Computed values

Calculations on InAl2As2Sb [Imm2] (-3% uniaxial strain along [001]) with MACE-MPA-0 (machine-learned potential) yield an E_strained − E_unstrained of 3.294 meV per atom and a uniaxial normal stress (compression negative) of -1.230 GPa.
Calculations on MgZn3O4 [P3m1] (-2.4% biaxial strain in the (0001) plane) with PBE (remark: doubtful) yield a mean clamped-ion dielectric constant of 4.363 and a polarization-averaged long-wavelength refractive index of 2.089.
Calculations on a sheet of GaS with HSE06 yield an EA of 3.48 eV.
Calculations on Fe₇Co₄Ni₃ [P4/mmm, no. 123] with PBE yield a net magnetization of 1.98 Bohr magnetons per atom.
Calculations on disodium peroxide [Immm, no. 71] with PBE yield a lowest Γ-point phonon frequency excluding acoustic modes (imaginary reported as negative) of 174.4 cm-1.
Calculations on MoCo4Ni3 [P-4m2] with MACE-MPA-0 (machine-learned potential) (remark: without LO-TO splitting) yield a top zone-centre optical mode of 237 cm-1.
With PBE, we obtain for MgNiFe₄O₈ [R3m, no. 160] (at 6 gigapascals) a theoretical bandgap energy of 0.00 eV. In the lab, MgNiFe4O8 (alloy, Fd-3m) shows a band gap of 1.85 eV (nanostructure, diffuse reflectance).
With PBE, we obtain for CuFe₅Pt₂ [Cmmm, no. 65] a mass per unit volume of 11.66 g/cc, an average nearest-neighbor distance of 2.603 angstrom, a lattice parameter along the a axis of 7.288 angstrom, a unit-cell edge length b of 7.692 angstrom, a c of 3.722 angstrom and an avg. NN distance at the Cu site (12 neighbors) of 2.636 angstrom.
Calculations on ordered Sn₀.₅Si₀.₅O₂ [Cmmm, no. 65] (biaxial ε_∥ = +0.5%, (010) plane) with rigid-ion Morse (force field) yield an E_strained − E_unstrained of 1.065 meV per atom and an average in-plane normal stress (+ tensile, − compressive) of 3.356 GPa.
Calculations on a sheet of Sn4S5Se3 (+2.4% biaxial strain in its plane) with r2SCAN yield a theoretical lowest direct band-gap energy E_dir of 1.471 eV.
Calculations on Sn2SSe3 [P3m1] with PBE+rVV10L yield a theoretical lowest direct band-gap energy E_dir of 0.938 eV.
With LAK, we obtain for VZr₂N₃ [P-3m1, no. 164] (remark: doubtful) a DOS within ~0.2 eV of E_F of 0.505 states/eV per atom.
Calculations on ordered HfGe₀.₅Si₀.₅O₄ [C2, no. 5] with MACE-MPA-0 (machine-learned potential) yield a mean atomic volume of 21.9 Å3/atom.
With rev-vdW-DF2, we obtain for ordered W₀.₂₅Mo₀.₇₅Se₀.₅Te₁.₅ [P3m1, no. 156] (biaxial ε_∥ = +3%, (0001) plane) a lattice parameter along the a axis of 3.581 angstrom, a c of 27.19 angstrom, a mass per unit volume of 7.673 g/cc, an average nearest-neighbor distance of 2.695 angstrom, a distance from molybdenum to the closest atom in its first coordination shell of 2.596 angstrom and a maximum distance from Mo to its first-shell neighbors of 2.750 angstrom.
With PBEsol, we obtain for CdZnS2 [P3m1] (+3% biaxial strain in the (0001) plane) a lattice parameter along the a axis of 4.050 angstrom, a c of 12.75 angstrom, a mass per unit volume of 4.435 g/cc, an average nearest-neighbor distance of 2.404 angstrom, a distance from cadmium to the closest atom in its first coordination shell of 2.500 angstrom and a maximum distance from Cd to its first-shell neighbors of 2.520 angstrom.
With PBEsol+U, we obtain for ordered Hf₀.₂₅Ti₀.₂₅Zr₀.₅O₂ [I-42m, no. 121] a mean atomic volume of 10.9 Å3/atom.
Calculations on W₃GeSi₅ [Fmm2, no. 42] (biaxial ε_∥ = +3%, (001) plane) with PBEsol yield a mean atomic volume of 14.3 Å3/atom.
Calculations on ZnSiN2 [P3m1] (+2.25% shear strain between [11-20] and [1-100]) with PBE yield an E_strained − E_unstrained of 1.583 meV per atom and a shear stress σ_s of 2.097 GPa.
With PBEsol, we obtain for Ag₆AsPO₈ [P23, no. 195] (at 16 gigapascals) (remark: doubtful) a DOS within ~0.4 eV of E_F of 0.076 states/eV per atom.
With PBEsol, we obtain for Sn3SiC4 [P-43m] an E_form of 0.56 eV atom⁻¹.
Calculations on spinel tritin tetranitride with r2SCAN+D3(BJ)+SOC yield an energy relative to the P63/m phase of -158.2 meV per atom.
Calculations on a nanosheet of Bi₂SeTe₂ with PBE yield an average nearest-neighbor distance of 3.074 angstrom, a thickness t measured between outermost atomic centres of 7.277 angstrom, a lattice parameter along the a axis of 4.332 angstrom and an avg. NN distance at the Bi site (6 neighbors) of 3.093 angstrom.
With r2SCAN, we obtain for a sheet of WS2 (+1% biaxial strain in its plane) a theoretical bandgap energy of 1.67 eV.
With vdW-DF-cx, we obtain for TaMo5 [Cmmm] (-1% biaxial strain in the (001) plane) (remark: doubtful: the average over energy may be far from the value at the Fermi level itself, and can even change the other way) a DOS within ~0.2 eV of E_F of 0.536 states/eV per atom.